Simulation summary

[PBE] VCo₃N in Pm-3m, no. 221, +1.5% (001) biaxial strain, out-of-plane dimension fixed: electronic density of states near the Fermi level (within about 0.2 eV) = 1.081 states/eV per atom, spin polarization near E_F = 37.67 %, maximum local spin moment = 1.236 μB, energy difference ΔE with respect to the unstrained lattice = 7.260 meV per atom, mean in-plane stress (negative in compression) = 7.339 GPa
[SCAN] ordered MgS₀.₇₅Te₀.₂₅ in Pm, no. 6: computed lowest direct bandgap = 2.669 eV
[PBE] RhTe₂ in Pnnm, no. 58, uniaxial [010] strain of +1%: average volume per atom = 25.2 Å3/atom; vs measured: unstrained RhTe2 (Pa-3): volume = 22.27 Å³/atom (diffraction)
[PBE] Cd₃STe₂ in Cm, no. 8, (001) in-plane biaxial strain of +2.4%: average volume per atom = 33.2 Å3/atom
[HSE06@PBE] CaGaGeH in P3m1, no. 156, +2% (0001) biaxial strain, out-of-plane dimension fixed: computed energy gap = 0.84 eV
[PBEsol] Al₂NP in R3m, no. 160, (0001) in-plane biaxial strain of -1.5% (remark: without LO-TO splitting): maximum zone-center phonon frequency (no LO-TO splitting) = 646 1/cm
[PBE] LaPt₂Si in R-3m, no. 166, uniaxial [11-20] strain of +1%: computed energy gap = 0.00 eV
[MACE-MPA-0 (machine-learned potential)] AlInC₃N₆ in R3c, no. 161: elastic stiffness c44 = 27.16 GPa, VRH Poisson's ratio = 0.315, aggregate compressional wave velocity V_P = 7.124 km s⁻¹, S-wave velocity of the polycrystalline material = 3.703 km s⁻¹, Debye temperature Θ_D from the average sound velocity = 530.3 K
[PW91] cubic ZrOS, (001) in-plane biaxial strain of +1.5%: computed energy gap = 2.29 eV
[LDA] ordered Al₀.₂₅In₀.₅Ga₀.₂₅As₀.₅P₀.₅ in Pmm2, no. 25: formation energy per atom = -0.32 eV atom⁻¹
[PBEsol] ordered SrTi₀.₅Zr₀.₅O₃ in Fm-3m, no. 225: calculated density = 5.275 g/cm^3, average nearest-neighbour interatomic distance = 2.137 Å, a-axis lattice constant = 8.024 Å, ⟨d⟩ from the Zr site to its 6 NNs = 2.065 Å
[PBE] α-Zn₃P₂: lowest Γ-point phonon frequency excluding acoustic modes (imaginary reported as negative) = 14.88 1/cm